Computed values

Within PBEsol, InTiZr (space group No. 107) (lattice fixed to that of ScZrIn) is found to have an in-plane ρ0 × λ (⊥ c) of 13.51 10⁻¹⁶ Ω m² and a ρλ product along [001] of 23.24 10⁻¹⁶ Ω m².

In experiments on unstrained LuPO4 (I41/amd), the volume is 11.45 Å³/atom (diffraction). zircon-type LuPO4 (space group I41/amd) (-1.5% uniaxial strain along [001]) was studied in r2SCAN, where its atomic volume equals 11.4 Å^3/atom.